Crystal	Symmetry	System	Functional	Remark	Result	expt.
Al4Cu	#139	Ga(Al) center (next to 12 Al), 1 in every 20 substituted	DFT (PBEsol)	-	electronic DOS in a window of about ±0.4 eV centered on the Fermi energy 0.318 states/eV per atom	-
Bi2Sb4S3Te6	Cm	sheet, 1 layer	HISS	doubtful	VBM depth below vacuum 5.51 eV	-
Nb2Ti	#139	(101) surface, 12.4 Å thick layer	r²SCAN+SOC	-	calculated band-gap energy 0.00 eV	-
Sc6MnAs2	P-62m	neutral O interstitial, 27-atom cell	MS1	-	electronic DOS in a window of about ±0.4 eV centered on the Fermi energy 0.714 states/eV per atom	-
Sc5TiAs6	C2/m	-	MACE-MPA-0 (machine-learned potential)	without LO-TO splitting	ω_max(Γ) 265 cm-1	-
Zn5MgTe6	#156	Au(Zn) center (site 2 of 5), 1 in every 15 substituted	hybrid DFT (HSE06)	-	calculated energy gap between occupied and unoccupied states 0.000 eV	-
SnCoLa3	#221	Cu(Co) center, 1 in every 8 substituted	hybrid DFT (HSE06)	doubtful	substitution energy 0.31 eV	-
Cr2C	R-3m	(11-20) surface, 6.9 Å film	DFT (PBEsol)	-	vacuum work function 4.23 eV	-
AlPdZr2	#123	Ta(Zr) center, 1 in every 16 substituted	r²SCAN+rVV10	-	electronic DOS in a window of about ±0.4 eV centered on the Fermi energy 0.685 states/eV per atom	-
Al3CuRh4	#47	Co(Rh) center (next to 8 Al and 6 Rh), 1 in every 16 substituted	DFT (r2SCAN)	-	electronic DOS in a window of about ±0.4 eV centered on the Fermi energy 0.396 states/eV per atom	-
CrHf2N3	#71	(001) surface, 18.4 Å thick layer	DFT (r2SCAN)	-	surface energy 2.73 J/m²	-
TiHf2S6	-	v(Ti)⁰ center in a sheet, supercell size: 36 atoms, reference: pure elements	r²SCAN+D3(BJ)	doubtful: it includes the strain energy of another functional's geometry	defect formation enthalpy ΔHf 8.91 eV	-
ordered Sc0.375In0.375Al0.25N	#156	-	evGW0@r²SCAN	-	calculated max. energy gap near EF 2.716 eV; calculated energy gap between occupied and unoccupied states 2.716 eV	-
CdZn2Se3	I-4m2	neutral Se vacancy (next to 2 Cd and 2 Zn), 30-atom cell	hybrid DFT (HSE06)	-	calculated max. energy gap near EF 2.096 eV; calculated energy gap between occupied and unoccupied states 2.096 eV	-
BiY6Se5	#12	Te(Se) center (site 2 of 3), 1 in every 15 substituted	r²SCAN+D3(BJ)	-	electronic DOS in a window of about ±0.4 eV centered on the Fermi energy 0.432 states/eV per atom	-
Au3Cu	Pm-3m	-	PET-OMat-S (machine-learned potential)	-	volume 16.5 Å^3/atom	volume = 15.76 Å³/atom (diffraction)
Ta3B4	#71	O(B) center (9-fold site), 1 in every 20 substituted	DFT (r2SCAN)	-	a-axis lattice constant 3.138 Å; length of lattice vector b 3.260 Å; lattice parameter c 14.22 Å; avg. dopant–NN distance (2 neighbors) 2.082 Å; change in average atomic volume 0.797 %	-
Ga3Ru2Mg3	#189	Co(Ru) center, 1 in every 6 substituted	hybrid DFT (HSE06)	-	electronic DOS in a window of about ±0.4 eV centered on the Fermi energy 0.371 states/eV per atom	-
NbSn2S4Se2	C2/m	-	r²SCAN+D3(BJ)	-	a-axis lattice constant 13.61 Å; length of lattice vector b 3.597 Å; lattice parameter c 8.849 Å; ρ_calc 4.858 g cm⁻³; mean nearest-neighbor separation 2.541 Å; ∠(a, c) of the conventional cell 103.4 deg	-
BaSrPtZn	R3m	neutral Sr-on-Pt antisite, 28-atom cell	DFT (r2SCAN)	-	electronic DOS in a window of about ±0.4 eV centered on the Fermi energy 0.778 states/eV per atom	-
In2Pd2Sc	#164	(0001) surface, 10.9 Å thick layer	hybrid DFT (HSE06)	doubtful: it includes the strain energy of another functional's geometry	surface energy 1.06 J/m²	-
CuNi8Co4	#12	(100) surface, 3.9 Å thick layer	DFT (r2SCAN)	-	mean nearest-neighbor separation 2.325 Å; film thickness measured between the outermost atomic centers 3.186 Å; shortest nearest-neighbor distance 2.247 Å	-
Cu5Pt7	#99	Ag(Cu) center (site 3 of 5), with 10% silver	r²SCAN+SOC	-	electronic DOS in a window of about ±0.4 eV centered on the Fermi energy 0.919 states/eV per atom	-
SrMnRhGe2	-	(100) film, about 8 Å thick, with Cu for the outermost Mn	HISS	doubtful	vacuum work function 3.55 eV	-